* trigonal Hf₂SnS₂Se₄ (P3m1, No. 156), -3% biaxial strain in the (0001) plane: PET-OMAD-S+D3(BJ) (machine-learned potential) (remark: without LO-TO splitting) highest Γ-point phonon frequency 346 cm^-1
* SrAgBi (P63mc): DFT-PBEsol (remark: without LO-TO splitting) highest Γ-point phonon frequency 141 cm^-1
* trigonal AlSnSe₃ (P3̄1m, No. 162), on the lattice of InSnSe3: rVV10 (remark: without LO-TO splitting) highest Γ-point phonon frequency 257 cm^-1
* In3GaP2As2 (Amm2): hybrid DFT (HSE06) (remark: without LO-TO splitting) highest Γ-point phonon frequency 332 cm^-1
* rock-salt zirconium monosulfide (Fm3̄m, No. 225): DFT (LDA) (remark: without LO-TO splitting) highest Γ-point phonon frequency 271 cm^-1
* tetragonal KCuC₂ (P4₂/mmc, No. 131): DFT-PBEsol (remark: without LO-TO splitting) highest Γ-point phonon frequency 1972 cm^-1 [lab value: highest zone-centre phonon 1959 cm⁻¹ (powder, Raman)]
* orthorhombic CdZn₃Se₃Te (Pmm2, No. 25), +2.4% uniaxial strain along [010], other dimensions held: DFT-PBEsol (remark: without LO-TO splitting) highest Γ-point phonon frequency 213 cm^-1
* MnAlSn (Pnma), +1.6% biaxial strain in the (001) plane: DFT (r2SCAN) (remark: without LO-TO splitting) highest Γ-point phonon frequency 387 cm^-1
* hexagonal Ti₄ZnInN₂ (P6̄m2, No. 187), -2% uniaxial strain along [1-100]: DFT (r2SCAN) (remark: without LO-TO splitting) highest Γ-point phonon frequency 617 cm^-1
* BaCaBiF (P4/nmm): BEEF-vdW (remark: without LO-TO splitting) highest Γ-point phonon frequency 208 cm^-1
* hexagonal ZrTe (zirconium monotelluride) (P6̄m2, No. 187), -0.75% uniaxial strain along [11-20]: CHGNet 0.3.0 (machine-learned potential) (remark: doubtful: it relaxed to a cell whose proportions differ from the given one's by over 8%; without LO-TO splitting) highest Γ-point phonon frequency 153 cm^-1
* CoTe5 (P2/m), at 1 GPa: DFT-PBEsol (remark: without LO-TO splitting) highest Γ-point phonon frequency 241 cm^-1
* tetragonal CuAlSnSe₄ (I4̄, No. 82), -1% biaxial strain in the (001) plane: DFT (LDA) (remark: without LO-TO splitting) highest Γ-point phonon frequency 361 cm^-1
* rhombohedral Al₅P₄Sb (R3m, No. 160): DFT-PBEsol (remark: without LO-TO splitting) highest Γ-point phonon frequency 443 cm^-1
* tetragonal CdZnGe₂Bi₄ (I4̄, No. 82), -1.5% biaxial strain in the (001) plane: DFT (r2SCAN) (remark: without LO-TO splitting) highest Γ-point phonon frequency 190 cm^-1
* TiPt6Pd (P4/mmm), +2% biaxial strain in the (001) plane: MACE-MPA-0 (machine-learned potential) (remark: without LO-TO splitting) highest Γ-point phonon frequency 187 cm^-1